| crystal | space group | system | method | remark | result | measured |
|---|---|---|---|---|---|---|
| SnSSe | C2/m, No. 12 | - | PBE+D3(BJ) | - | lattice parameter a 13.45 Å; lattice parameter b 3.754 Å; c 6.481 Å; D_calc 5.304 g/cm³; average nearest-neighbor distance ⟨dNN⟩ 2.625 Å; β (conventional cell) 118.5 ° | - |
| Fe6ZnHgC2 | Fm-3m, No. 225 | - | MACE-MPA-0 (machine-learned potential) | - | average volume per atom 11.3 Å3/atom | - |
| LuNbO4 | P2/c, No. 13 | - | DFT-HSE06 | - | calculated energy band gap 4.91 eV | - |
| Al6P5As | Pmm2, No. 25 | - | GFN1-xTB (tight binding) | - | average volume per atom 21.4 Å3/atom | - |
| Au3In | Pmmn, No. 59 | - | revPBE | - | density of states N(E) averaged over approximately EF ± 0.4 eV 0.323 states/eV per atom | - |
| MgCd2Zn2Te5 | R3m | (11-20) surface, 4.5 Å film | DFT-r2SCAN | - | specific surface energy 0.24 J/m² | - |
| CuAl3 | C2/m, No. 12 | (0 1 0) slab, d_slab = 8.3 Å | PW91 | doubtful: it includes the strain energy of another functional's geometry | specific surface energy 0.90 J/m² | - |
| FeNi2Zn | Pmmm, No. 47 | (1 1 0) slab, d_slab = 8.1 Å | DFT-PBEsol | - | magnetization M 0.89 μ_B/atom | - |
| InAl3N3P | Cm, No. 8 | N(i)^× defect, pure-element reservoirs, 24-atom supercell | PBE+D3 | doubtful: it includes the strain energy of another functional's geometry | defect formation enthalpy ΔHf 1.14 eV | - |
| Al5In3P4As2Sb2 | Cm, No. 8 | - | PET-OMAD-S (machine-learned potential) | - | bulk modulus 63 GPa | - |
| BaAl4 | I4/mmm | neutral Al vacancy (4-fold site), under +1.5% of biaxial strain in the (001) plane, 25-atom cell | DFT-PBEsol | - | density of states N(E) averaged over approximately EF ± 0.4 eV 0.327 states/eV per atom | - |
| InGaSSe | R3m, No. 160 | V(S)^× defect, 28-atom host supercell | PBE+D3(BJ) | - | mean outward relaxation of the nearest neighbours around the defect -0.195 Å; largest displacement of a host atom 0.209 Å | - |
| Li3Cl2I | I4/mmm, No. 139 | (1 1 0) slab, d_slab = 13.7 Å | DFT-r2SCAN | - | vertical distance between the film's topmost and bottommost nuclei 12.01 Å | - |
| In2PSb | R3m | (11-20) surface, 8.8 Å film | RPBE | - | VBM depth below vacuum 4.63 eV | - |
| theta-Al2O3 | - | (1 1 0) slab, d_slab = 5.7 Å | PBE+D3(BJ) | - | electron affinity (EA) 3.21 eV | Al2O3 (phase not stated): electron affinity = 1.92 eV |
| PbZnSSe | P6_3mc, No. 186 | (10-10) slab, d_slab = 3.4 Å | HSE06@PBE | - | calculated direct band gap 2.409 eV | - |
| LiSc | P4/nmm, No. 129 | (1 0 0) slab, d_slab = 9.6 Å | BLYP | doubtful: it includes the strain energy of another functional's geometry | specific surface energy 0.81 J/m² | - |
| SnGe3 | P-3m1 | (10-10) surface, 14.4 Å film, hydrogen-capped | r²SCAN+D3(BJ)-ATM | doubtful: it includes the strain energy of another functional's geometry | surface formation energy with respect to the bulk and H2 molecules 0.352 J/m² | - |
| alpha-quartz SiO2 | - | (0001) slab, d_slab = 7.3 Å | DFT-PBE | - | average nearest-neighbor distance ⟨dNN⟩ 1.590 Å; vertical distance between the film's topmost and bottommost nuclei 6.642 Å; shortest interatomic contact 1.523 Å | - |
| InSb-I | - | P(Sb) defect, substitution level 1/16 | BLYP | - | calculated HOMO-LUMO gap 0.000 eV | - |
| epsilon-FeSi-type NiSi | - | (0 0 1) slab, d_slab = 6.7 Å | DFT-PBEsol | - | density of states N(E) averaged over approximately EF ± 0.2 eV 0.379 states/eV per atom | - |
| TaSiC2 | P63mc | neutral Si vacancy, 32-atom cell | DFT-PBEsol | - | mean outward relaxation of the nearest neighbours around the defect 0.178 Å; largest displacement of a host atom 0.185 Å | - |
| wurtzite AgBr | P63mc | - | PET-MAD-S 1.6 (machine-learned potential) | - | average volume per atom 30.4 Å3/atom | AgBr (Fm-3m): volume = 24.07 Å³/atom (diffraction) |
| Cs2PbCdBr3Cl3 | Pmmm, No. 47 | - | SevenNet-0 (machine-learned potential) | - | Voigt–Reuss–Hill shear modulus 8.72 GPa; VRH Young's modulus 23.43 GPa; maximum zone-centre phonon frequency ω_max of the modelled cell 225.9 cm-1; polycrystalline Poisson's ratio ν (Hill average) 0.343; polycrystalline P-wave velocity 2.941 km s⁻¹; transverse sound velocity vt of the polycrystalline aggregate 1.439 km s⁻¹ | - |